{"compound": "ZrO2", "space_group": "P42/nmc", "system": "at 2.5 GPa", "method": "DFT (LDA)", "volume [Å³ per atom]": 10.7, "expt.": "ZrO2 (P42/nmc) at ambient pressure: volume 11.16 Å³/atom (diffraction)"}
{"compound": "B3N2As", "space_group": "I-4m2", "method": "DFT-PBE", "volume [Å³ per atom]": 8.3}
{"compound": "LaCu2", "space_group": "P6/mmm", "system": "+0.8% uniaxial strain along [0001]", "method": "DFT-PBE", "volume [Å³ per atom]": 20.9, "expt.": "unstrained LaCu2 (P6/mmm): volume 20.76 Å³/atom (diffraction)"}
{"compound": "RhCuAl2", "space_group": "P4/mmm", "method": "DFT-PBE", "volume [Å³ per atom]": 13.6}